DFT results

Pt₄S₅Se₃ [No. 6] by r²SCAN+D3(BJ) → calculated electronic band gap 0.41 eV
AlWNb₆ [No. 65] by r2SCAN meta-GGA → calculated electronic band gap 0.00 eV
Ba2FeTaO6 [Fm-3m] by HISS (remark: not the ground state) → calculated electronic band gap 3.82 eV
Cu₂BaSe₂ [No. 164], at the lattice parameters of SrCu₂Se₂ by evGW0@PBEsol → calculated electronic band gap 1.44 eV; vs observed: Cu2BaSe2 (Pnma): optical gap 1.8 eV (roughly, at room temperature, by optical transmission and diffuse reflectance, on a polycrystal)
rock-salt titanium(III) nitride [No. 225], +0.5% equibiaxial strain in (001) by HSE06 hybrid DFT → calculated electronic band gap 0.00 eV; vs observed: unstrained TiN (rock-salt (B1), Fm-3m): band gap 0 eV (a metal, no gap)
InKTe₂ [No. 140], at the lattice parameters of TlInTe₂ by DFT-LDA → calculated electronic band gap 0.76 eV
Al₂TiSi₂ [No. 164] by DFT (PBEsol) → calculated electronic band gap 0.00 eV
calcium dioxide [No. 33], -3% equibiaxial strain in (001) by r2SCAN meta-GGA → calculated electronic band gap 4.21 eV
Zr2TeSe [Imma] by HSE06 hybrid DFT → calculated electronic band gap 0.00 eV
LaLuScCu3 [I4/mmm] by HSE06 hybrid DFT → calculated electronic band gap 0.00 eV
PNSe [No. 24] by HSE06 hybrid DFT → calculated electronic band gap 2.84 eV
GeSe [R-3m] by HSEsol+SOC → calculated electronic band gap 0.19 eV; vs observed: GeSe (orthorhombic, Pnma): band gap 1.16 eV
CuTi₃ [No. 225] by r²SCAN+SOC → calculated electronic band gap 0.00 eV
AlIn₂AsSb₂ [No. 119] by DFT-LDA (remark: doubtful: the gap is so narrow that the bands may be crossed or inverted) → calculated electronic band gap 0.10 eV
InGaPSb [Pmm2], +1% biaxial strain in the (100) plane by mBJ → calculated electronic band gap 0.25 eV
ThCaI₆ [No. 12] by HSE06+D3(BJ) → calculated electronic band gap 3.40 eV